First-principles data

chalcopyrite NaPN2 (I-42d) by DFT-PBEsol (remark: without LO-TO splitting) -> ω_max(Γ) 1085 cm-1
NaCuC2 (P4/mmm) by DFT-r2SCAN -> lowest q = 0 optical phonon frequency ν_opt (minus sign if imaginary) 98.70 cm-1
hexagonal Ni6Ge2Si (P-6, #174) by SOGGA -> mean atomic volume 11.2 Å^3/atom
monoclinic Sc2Te3 (scandium(III) telluride) (P2_1/m, #11) by DFT-HSE06 -> calculated Eg 0.97 eV
monoclinic ordered Sn0.5Ge2.5N4 (Pm, #6) by DFT-r2SCAN (remark: doubtful: two programs disagree under PBEsol) -> E_f -0.06 eV per atom
orthorhombic LaAuZn2Ga (F222, #22) by DFT-PBEsol (remark: doubtful: the k-mesh, or the interpolation on it, may be too coarse) -> cell length a 6.125 Å, b-axis lattice constant 6.132 Å
tetragonal AgCuAl2Te4 (I-42m, #121) by DFT (LDA) -> E_f -0.31 eV per atom
trigonal Hg2Be2SSe3 (P3m1, #156) by DFT-HSE06 -> calculated Eg 0.92 eV
Na3Ag2AuF6 (C2/m), -1.6% biaxial strain in the (001) plane by SevenNet-0 (machine-learned potential) -> strain energy per atom 1.120 meV per atom, half-trace of the in-plane stress tensor (compression negative) -0.708 GPa
rhombohedral Sr2Y (R-3m, #166), on the lattice of Sr2Ca by HISS -> calculated Eg 0.00 eV
monoclinic ordered Ta0.5Nb0.5Co5 (C2/m, #12) by DFT-r2SCAN -> mean bond length at the Ta site for 12-fold coordination 2.591 Å, mean bond length at the Nb site for 12-fold coordination 2.593 Å
In3PSb2 (Pmm2) by PET-OMat-S (machine-learned potential) -> Hill shear modulus 21.61 GPa, modulus of elasticity (Hill average) 55.38 GPa, VRH Poisson's ratio 0.281, estimated Vickers hardness (empirical correlation) 3.263 GPa, speed of sound (longitudinal, polycrystalline) 3.694 km s⁻¹, shear sound speed (polycrystalline) 2.037 km s⁻¹
monoclinic Ti2Pt2S3Se5 (Pm, #6), +0.75% uniaxial strain along [001] by HSE06+D3(BJ) -> strain energy per atom 0.104 meV per atom, uniaxial tensile stress (negative in compression) 0.311 GPa
LaBi2O4I (P4/mmm) by r2SCAN-L -> mean atomic volume 19.7 Å^3/atom; vs measured: volume = 19.32 Å³/atom (diffraction)
tetragonal TiSi3C4 (P-4m2, #115) by DFT-r2SCAN (remark: without LO-TO splitting) -> ω_max(Γ) 874 cm-1
MgTi2C (R3m) by rSCAN -> electronic density of states near the Fermi level (within about 0.2 eV) 0.647 states/eV per atom, ⟨vF⟩ 3.004 10⁵ m/s
rhombohedral ordered Mg0.4Cd0.6S (R3m, #160), +0.75% biaxial strain in the (0001) plane by AM05 -> calculated smallest valence-to-conduction band gap at the same k-point 1.785 eV
rhombohedral NaRuF6 (R-3, #148), -0.5% biaxial strain in the (0001) plane by DFT-r2SCAN -> total magnetic moment per atom 0.38 μB per atom
monoclinic Cs2BaCaZnSe4 (Cm, #8) by DFT-r2SCAN -> mean atomic volume 36.7 Å^3/atom
GeSb2Se4 (R-3m), at 1.5 GPa by DFT (LDA) (remark: without LO-TO splitting) -> ω_max(Γ) 215 cm-1
orthorhombic K2Na2TiTe4 (C222, #21), -2% biaxial strain in the (100) plane by MACE-MPA-0+D3(BJ) (machine-learned potential) -> mean atomic volume 35.9 Å^3/atom
monoclinic CsSnCl2Br (Cm, #8) by SOGGA -> direction-averaged hole mass mh (harmonic mean) 0.243 m_0, Hill shear modulus 4.98 GPa, modulus of elasticity (Hill average) 13.48 GPa, VRH Poisson's ratio 0.353, speed of sound (longitudinal, polycrystalline) 2.409 km s⁻¹
MgZr2Ti (P4/mmm) by PBEsol+SOC -> calculated Eg 0.00 eV
orthorhombic CsZnAs (Cmcm, #63) by DFT-PBEsol -> mean atomic volume 29.8 Å^3/atom
orthorhombic InGa3NP2As (Pmm2, #25), -3% biaxial strain in the (001) plane by DFT-HSE06 -> calculated smallest valence-to-conduction band gap at the same k-point 0.601 eV
ZrNbCN (P4/mmm) by DFT-r2SCAN -> electronic density of states near the Fermi level (within about 0.2 eV) 0.362 states/eV per atom, ⟨vF⟩ 7.865 10⁵ m/s, free-carrier plasma energy averaged over all directions 7.304 eV, free-carrier plasma energy in the ab plane 7.345 eV, ħω_p,c 7.221 eV, orientation-averaged ρλ product 7.634 10⁻¹⁶ Ω m²
RbBrF2 (R-3m), -1.5% biaxial strain in the (0001) plane by DFT-r2SCAN -> cell length a 4.547 Å, c lattice constant 17.93 Å, mass density 3.156 g cm⁻³, mean nearest-neighbor separation 2.186 Å, shortest Rb–neighbor distance in the first coordination shell 2.813 Å, largest Rb–ligand distance in the first coordination shell 2.813 Å
tetragonal InAl2BN4 (P-42m, #111), +3% biaxial strain in the (001) plane, other dimensions held by DFT-PBEsol -> strain energy per atom 25.16 meV per atom, half-trace of the in-plane stress tensor (compression negative) 12.71 GPa
In2SbGaAlAs5 (Cm) by DFT-HSE06 -> direction-averaged hole mass mh (harmonic mean) 0.442 m_0
CsCl-type CoHf by WC -> total magnetic moment per atom 0.40 μB per atom
tetragonal ScZn2Ge (P4/mmm, #123) by DFT-PBEsol (remark: without LO-TO splitting) -> ω_max(Γ) 277 cm-1
hexagonal CaCdAsH (P6_3mc, #186), on the lattice of CaCdPH by evGW0@PBEsol -> calculated Eg 2.10 eV